DFT results

Zr2MnRh [P4/mmm]
functional: DFT (PBEsol)
remark: without LO-TO splitting
highest optical phonon frequency at Γ: 268 cm⁻¹

TiSn2S2Se4 [C2/m]
functional: HSE06+D3
average spacing between adjacent layers: 6.216 Å

RhBO3 [R-3c], substitutional Pb on the Rh site (Pb(Rh)), 1/8 substitution
functional: AM05
remark: doubtful: it includes the strain energy of another functional's geometry
ΔE_sub: 0.77 eV

TiFeCoGa [F-43m], (110) surface, 8.1 Å film
functional: DFT-LDA
magnetic moment per atom: 0.00 μB per atom

AuCu6Sn5 [P-6m2], substitutional Pd on the Cu site (Pd(Cu)) (site 1 of 3), 1/18 substitution
functional: DFT (PBEsol)
D(E) averaged from about 0.4 eV below to about 0.4 eV above EF: 0.360 states/eV per atom

orthorhombic gadolinium fluoride (100), 9.8 Å thick
functional: HSE06 hybrid DFT
electron affinity: 1.50 eV

Sr2SiO4 [Fddd], (001) surface, 9.7 Å film
functional: r2SCAN meta-GGA
IP: 5.98 eV

Cs2K2HgAs2 [R-3m], neutral As vacancy, 28-atom cell
functional: r2SCAN+D3(BJ)-ATM
remark: doubtful
total magnetic moment per cell: 0.499 Bohr magnetons
largest atomic spin magnetic moment: 0.014 Bohr magnetons

NbRh, (001) film, about 11 Å thick, with V for the outermost Nb
functional: r2SCAN meta-GGA
remark: doubtful
WF: 4.31 eV

Mg2Al4Ti2SO11 [P1], large pair separation
functional: HSE06 hybrid DFT
lattice parameter a: 7.458 Å
b: 7.588 Å
lattice parameter c: 7.217 Å
shortest S···S pair distance d_min: 4.578 Å

ordered Mg2Si0.75Ge0.25O4 [Pm]
functional: DFT (PBEsol)
cell volume per atom: 10.5 Å³/atom

SrSnO3 [Imma], S substituting for O (3-fold site), 4.17% S
functional: HISS
computed width of the largest electronic gap close to EF: 4.031 eV
computed HOMO-LUMO gap: 4.031 eV
lab value: undoped SrSnO3 (Pnma): band gap 3.9 eV (powder, 295 K, UV-Vis-NIR reflectance)

RuCoCu2Al6 [P3m1], neutral vacant Al site (Va(Al)) (site 4 of 6), periodic cell with 40 atoms
functional: SCAN+rVV10
D(E) averaged from about 0.4 eV below to about 0.4 eV above EF: 0.392 states/eV per atom

VSn2S6 [R-3]
functional: PET-MAD-S 1.6 (machine-learned potential)
remark: doubtful: it includes the strain energy of another functional's geometry
formation enthalpy: -0.62 eV/atom

MgZnGa6 [P4/mmm]
functional: r2SCAN meta-GGA
D(E) averaged from about 0.4 eV below to about 0.4 eV above EF: 0.343 states/eV per atom

vysotskite (palladium sulfide) [P42/m], substitutional Sb on the Pd site (Sb(Pd)) (site 2 of 3), Sb doping level: 6.25%
functional: HSE06 hybrid DFT
computed width of the largest electronic gap close to EF: 0.255 eV
computed HOMO-LUMO gap: 0.000 eV
lab value: undoped PdS (P42/m): optical gap 1.6 eV (at an unstated temperature)

ordered Sn0.1875Si0.3125Ge0.5 [Pm]
functional: HSE06 hybrid DFT
computed width of the largest electronic gap close to EF: 0.442 eV
computed HOMO-LUMO gap: 0.442 eV

Ba3FeTa2O9 [P-3m1]
functional: PBEsol+DMFT
largest persistent d-electron local moment in the paramagnet: 3.839 Bohr magnetons
maximum short-time (τ = 0) d-shell moment: 3.865 Bohr magnetons

full-Heusler Sr2AuBi (110), 8.3 Å thick
functional: HSE06 hybrid DFT
IP: 3.18 eV

LaY2ScO6 (010) [Cm], 5.6 Å thick
functional: HSE06 hybrid DFT
computed min. direct gap: 3.822 eV

Ca2MgNi2 (100) [Immm], 8.3 Å thick
functional: WC
specific surface energy: 1.20 J/m^2

Sr2CaMgCl8 [Immm]
functional: HSE06 hybrid DFT
average bond length from Mg to its 6 closest atoms: 2.562 Å

ordered Cs0.5Rb0.5ZnP (11-20) [P-3m1], 6.1 Å thick
functional: DFT-LDA
electron affinity: 2.74 eV

LaPdGaAl [R3m]
functional: HSE06 hybrid DFT
remark: doubtful: it includes the strain energy of another functional's geometry
formation enthalpy: -0.85 eV/atom

ordered Cd0.625Zn0.375Se [Cm], neutral Cd-on-Zn antisite defect (Cd(Zn)) (site 1 of 3), periodic cell with 32 atoms
functional: GW (G₀W₀@PBE)
computed width of the largest electronic gap close to EF: 1.339 eV
computed HOMO-LUMO gap: 1.339 eV

hexagonal boron nitride, substitutional Fe on the B site (Fe(B)), 1/24 substitution
functional: DD-r2SCANH
computed width of the largest electronic gap close to EF: 4.717 eV
computed HOMO-LUMO gap: 4.717 eV
total magnetic moment per cell: 5 Bohr magnetons
largest atomic spin magnetic moment: 3.774 Bohr magnetons
lab value: undoped BN (hexagonal, P63/mmc): band gap 6.4 eV (approximate)

ordered In0.875Ga0.125Se [P3m1], neutral vacant Se site (Va(Se)) (site 8 of 8), 48-atom host supercell, chemical potentials taken from the elemental phases
functional: rVV10
formation energy E_f: 2.13 eV

Ga3Al3P4As2 [Cm], neutral vacant Al site (Va(Al)) (next to 3 As and 1 P), 36-atom host supercell, chemical potentials taken from the elemental phases
functional: HSE06 hybrid DFT
remark: doubtful: it includes the strain energy of another functional's geometry
formation energy E_f: 5.13 eV

Mg2AuAg, slab cut parallel to the (110) plane, ~9 Å thick, outermost Ag replaced by Cd
functional: DFT (PBEsol)
remark: doubtful: the k-mesh, or the interpolation on it, may be too coarse
WF: 4.16 eV

Rh2NiAl [P4/mmm], Fe substituting for Al, 1 in 8
functional: DFT (PBEsol)
D(E) averaged from about 0.4 eV below to about 0.4 eV above EF: 1.018 states/eV per atom
near-EF spin polarization: -2.18 %
total magnetic moment per cell: 4.529 Bohr magnetons
largest atomic spin magnetic moment: 3.165 Bohr magnetons

BaAgCuSb2, slab cut parallel to the (100) plane, ~7 Å thick, indexed on the ordered crystal's axes, outermost Cu replaced by Li
functional: r2SCAN meta-GGA
WF: 3.80 eV

Ba2Pt4InSn [P-3m1], (10-10) surface, 8.0 Å film
functional: r2SCAN+SOC
specific surface energy: 1.17 J/m^2